Calculated properties

[HSE06@PBE] Ge2SiN4 (space group R3m): theoretical largest eigenvalue gap in the neighborhood of the Fermi level = 3.185 eV, theoretical HOMO-LUMO energy gap ΔE_HL = 3.185 eV
[LDA] WSSe, neutral Se-on-S antisite in a sheet, under -1% of biaxial strain in its plane, 36-atom cell: theoretical largest eigenvalue gap in the neighborhood of the Fermi level = 1.690 eV, theoretical HOMO-LUMO energy gap ΔE_HL = 1.690 eV
[HSEsol] YScSi2O7 (space group C2): theoretical largest eigenvalue gap in the neighborhood of the Fermi level = 6.609 eV, theoretical HOMO-LUMO energy gap ΔE_HL = 6.609 eV
[HSE06@PBE] ordered Si1.25Ge1.75N4 (space group P1): theoretical largest eigenvalue gap in the neighborhood of the Fermi level = 4.485 eV, theoretical HOMO-LUMO energy gap ΔE_HL = 4.485 eV
[LDA] alpha-germanium(II) telluride (space group R3m), Sb-for-Te substitution, 1 in every 16 substituted: theoretical largest eigenvalue gap in the neighborhood of the Fermi level = 0.242 eV, theoretical HOMO-LUMO energy gap ΔE_HL = 0.000 eV; vs expt.: undoped GeTe (R3m): optical gap 0.8 eV (crystalline, approximate absorption edge, probably Burstein-shifted above the true gap)
[r²SCAN] ordered Hf0.5Zr0.5SiO4 (space group I-4): theoretical largest eigenvalue gap in the neighborhood of the Fermi level = 4.780 eV, theoretical HOMO-LUMO energy gap ΔE_HL = 4.780 eV
[AM05] ZnTe (space group F-43m), Ga substituting for Zn, 1 in 16: theoretical largest eigenvalue gap in the neighborhood of the Fermi level = 0.912 eV, theoretical HOMO-LUMO energy gap ΔE_HL = 0.000 eV; vs expt.: undoped ZnTe (zinc blende, F-43m): band gap 2.25 eV
[rVV10] rhombohedral chromic chloride, Mn-for-Cr substitution, 1 in every 8 substituted (remark: doubtful): theoretical largest eigenvalue gap in the neighborhood of the Fermi level = 1.281 eV; vs expt.: undoped CrCl3 (R-3): optical gap 1.76 eV (single crystal, low-temperature absorbance)
[mBJ] potassium hexafluorobismuthate(V) (space group P4_2/mcm), Sb-for-Bi substitution, 1 in every 4 substituted: theoretical largest eigenvalue gap in the neighborhood of the Fermi level = 4.875 eV, theoretical HOMO-LUMO energy gap ΔE_HL = 4.875 eV
[HSE06@PBE] Ge3SSeTe (space group P3m1), neutral Te-on-Se antisite, 24-atom cell: theoretical largest eigenvalue gap in the neighborhood of the Fermi level = 0.339 eV, theoretical HOMO-LUMO energy gap ΔE_HL = 0.339 eV
[PBE0@PBE] natrite (disodium carbonate), B-for-C substitution, 1 in every 8 substituted: theoretical largest eigenvalue gap in the neighborhood of the Fermi level = 4.391 eV, theoretical HOMO-LUMO energy gap ΔE_HL = 1.797 eV, total magnetic moment per cell = 0.972 μB, largest on-site spin moment = 0.174 μB
[GGA-PBE] cadmium zirconium nitride CdZrN2 (space group R-3m), C-for-N substitution, 1 in every 14 substituted: theoretical largest eigenvalue gap in the neighborhood of the Fermi level = 1.586 eV, theoretical HOMO-LUMO energy gap ΔE_HL = 0.000 eV
[AM05] ordered Ba0.5Sr0.5TiO3 (space group R3m), neutral Ti vacancy (site 1 of 2), periodic cell with 30 atoms: theoretical largest eigenvalue gap in the neighborhood of the Fermi level = 1.255 eV, theoretical HOMO-LUMO energy gap ΔE_HL = 0.000 eV; vs expt.: Ba0.5Sr0.5TiO3 (alloy, Pm-3m): optical gap 3.96 eV (film)
[optB88-vdW] indium gallium nitride InGa5N6 (space group P3m1): theoretical largest eigenvalue gap in the neighborhood of the Fermi level = 0.709 eV, theoretical HOMO-LUMO energy gap ΔE_HL = 0.709 eV
[HSE] Cd1 Pb2 S2 Se1 (space group P3m1): theoretical largest eigenvalue gap in the neighborhood of the Fermi level = 1.247 eV, theoretical HOMO-LUMO energy gap ΔE_HL = 1.247 eV
[r²SCAN] B3 titanium(IV) carbide, neutral C interstitial, periodic cell with 54 atoms: theoretical largest eigenvalue gap in the neighborhood of the Fermi level = 0.227 eV, theoretical HOMO-LUMO energy gap ΔE_HL = 0.000 eV
[r²SCAN] disodium sulfate-III: theoretical largest eigenvalue gap in the neighborhood of the Fermi level = 5.885 eV, theoretical HOMO-LUMO energy gap ΔE_HL = 5.885 eV
[HSE06@PBE] Br1 Hg1 I1 (space group P-4m2): theoretical largest eigenvalue gap in the neighborhood of the Fermi level = 1.747 eV, theoretical HOMO-LUMO energy gap ΔE_HL = 1.747 eV; vs expt.: Br1 Hg1 I1 (alloy, Cmc21): band gap 2.7 eV (approximate absorption edge from UV-vis diffuse reflectance)
[r²SCAN] ordered AlP0.25As0.75 (space group Pmm2), Sb-for-As substitution (site 2 of 2), 1 in every 12 substituted: theoretical largest eigenvalue gap in the neighborhood of the Fermi level = 1.563 eV, theoretical HOMO-LUMO energy gap ΔE_HL = 1.563 eV
[r²SCAN] InAlN2 (space group P3m1), Mg substituting for Al, 1 in 9: theoretical largest eigenvalue gap in the neighborhood of the Fermi level = 1.501 eV, theoretical HOMO-LUMO energy gap ΔE_HL = 0.000 eV; vs expt.: Al0.5In0.5N (alloy, wurtzite, P63mc): optical gap 2.56 eV (film, sputtered on sapphire, degenerate n-type 10^20-10^21 cm-3, Burstein-Moss shifted)
[revPBE] Cd2 Hg1 S2 Se1 (space group P3m1), In-for-Hg substitution, 1 in every 4 substituted: theoretical largest eigenvalue gap in the neighborhood of the Fermi level = 0.260 eV, theoretical HOMO-LUMO energy gap ΔE_HL = 0.000 eV
[GGA-PBEsol] trigermanium tetranitride (space group I-43d), C-for-N substitution, C doping level: 12.5% (remark: doubtful: the moment doesn't fit the electron count, so bands are partly filled on this k-mesh): theoretical largest eigenvalue gap in the neighborhood of the Fermi level = 0.508 eV, theoretical HOMO-LUMO energy gap ΔE_HL = 0.000 eV
[HSE] ordered Ga0.25Al0.75N (space group Pm), Cd-for-Al substitution (site 1 of 3), 1 in every 12 substituted: theoretical largest eigenvalue gap in the neighborhood of the Fermi level = 3.269 eV, theoretical HOMO-LUMO energy gap ΔE_HL = 0.917 eV, total magnetic moment per cell = 1 μB, largest on-site spin moment = 0.459 μB; vs expt.: Ga0.25Al0.75N (alloy, wurtzite, P63mc): band gap 5.25 eV (film, 300 K, deep-UV photoluminescence)
[GGA-PBE] ordered Cd0.5Mg0.25Zn0.25Te (space group I-4), Cu-for-Cd substitution (site 2 of 2), 1 in every 8 substituted: theoretical largest eigenvalue gap in the neighborhood of the Fermi level = 1.021 eV, theoretical HOMO-LUMO energy gap ΔE_HL = 0.000 eV